At the PBEsol level, Pb2HgTe3 (#164) shows a V/N of 31.3 Å3/atom.
According to MACE-MPA-0 (machine-learned potential), B2 TiOs (#221) has an enthalpy of formation of -0.71 eV atom⁻¹.
Experimentally, unstrained Al4C3 (R-3m) has a volume of 11.42 Å³/atom (diffraction). At the PET-OMat-S (machine-learned potential) level, rhombohedral aluminum carbide (under biaxial strain of -2.4% in the (0001) plane) shows a V/N of 11.2 Å3/atom.
Experiment gives ZnO (P63mc) a = 3.249, c = 5.205 Å (wurtzite, synthetic) and a density of 5.68 g/cm³ (hexagonal (6mm), single crystal). According to PBEsol, wurtzite zinc oxide (#186) has a lattice constant a of 3.237 Å, a lattice parameter c of 5.225 Å, a calculated density of 5.698 g/cm3, a mean nearest-neighbour distance of 1.973 Å, a distance from oxygen to the closest atom in its first coordination shell of 1.973 Å and a longest O bond length in the first coordination shell of 1.980 Å.
As measured, unstrained YB2 (P6/mmm) has a volume of 11.98 Å³/atom (diffraction). According to r2SCAN, AlB2-type yttrium diboride (under biaxial strain of +1.5% in the (10-10) plane) has a V/N of 12.5 Å3/atom.
In the lab, unstrained Hf (hexagonal, P63/mmc) shows a = 3.188, c = 5.042 Å (293 K). In the lab, unstrained Hf (α, P63/mmc) shows a density of 13.1 g/cm³ (300 K). At the PBEsol level, hcp hafnium (under biaxial strain of +2% in the (0001) plane) shows a lattice constant a of 3.223 Å, a lattice parameter c of 4.931 Å, a calculated density of 13.36 g/cm3, a mean nearest-neighbour distance of 3.089 Å, a distance from hafnium to the closest atom in its first coordination shell of 3.089 Å and a longest Hf bond length in the first coordination shell of 3.223 Å.
According to PBEsol, InAlN2 (R3m) has a compression modulus of 162 GPa.
According to PBEsol, CaSn (Cmcm) (on the lattice of BaSn) has a DOS within ~0.2 eV of E_F of 0.539 states/eV per atom and an average Fermi velocity of 3.871 10⁵ m/s.